{"formula": "layered perovskite K2La2Ti3O10", "xc": "DFT (r2SCAN)", "volume per atom [Å^3/atom]": 13.2}
{"formula": "MnRh6Zn5", "sg": "Cmmm", "xc": "DFT (r2SCAN)", "volume per atom [Å^3/atom]": 13.4}
{"formula": "Ba8HfTi7O24", "sg": "I4mm", "xc": "r2SCAN+rVV10", "volume per atom [Å^3/atom]": 13.0}
{"formula": "Mg2HgCdSe4", "sg": "I-42m", "xc": "hybrid DFT (HSE06)", "volume per atom [Å^3/atom]": 27.7}
{"formula": "NaCuSe2", "sg": "Pnnm", "xc": "DFT (r2SCAN)", "volume per atom [Å^3/atom]": 22.5}
{"formula": "Pt3ZrC32S16F48", "sg": "P-1", "xc": "r2SCAN+D4", "volume per atom [Å^3/atom]": 14.5}
{"formula": "Zn27O26S", "sg": "F-43m", "xc": "hybrid DFT (HSE06)", "volume per atom [Å^3/atom]": 12.2}
{"formula": "CaSi2B2O8", "sg": "Pnma", "xc": "DFT (r2SCAN)", "volume per atom [Å^3/atom]": 10.5, "expt.": "volume 10.46 Å³/atom (diffraction)"}
{"formula": "BaCuGa", "sg": "P213", "xc": "DFT (r2SCAN)", "volume per atom [Å^3/atom]": 25.6}
{"formula": "K2ZnGe2O6", "sg": "C2221", "xc": "DFT (r2SCAN)", "volume per atom [Å^3/atom]": 15.4}
{"formula": "AgZn3InS5", "sg": "P1", "xc": "r2SCAN+rVV10", "volume per atom [Å^3/atom]": 21.2}
{"formula": "NaLa(CO3)2", "sg": "Pmc21", "xc": "hybrid DFT (HSE06)", "volume per atom [Å^3/atom]": 13.1}
{"formula": "MgCdZn2Te4", "sg": "I-4", "xc": "r2SCAN+rVV10", "volume per atom [Å^3/atom]": 31.1}
{"formula": "PrIO5", "sg": "C2/c", "xc": "DFT (r2SCAN)", "volume per atom [Å^3/atom]": 14.9}
{"formula": "Cu6Zn3Ga", "sg": "P21/m", "xc": "DFT (r2SCAN)", "volume per atom [Å^3/atom]": 12.3}
{"formula": "K2NiF4-type strontium orthotitanate", "xc": "PBE0", "volume per atom [Å^3/atom]": 13.5, "expt.": "volume 13.58 Å³/atom (diffraction)"}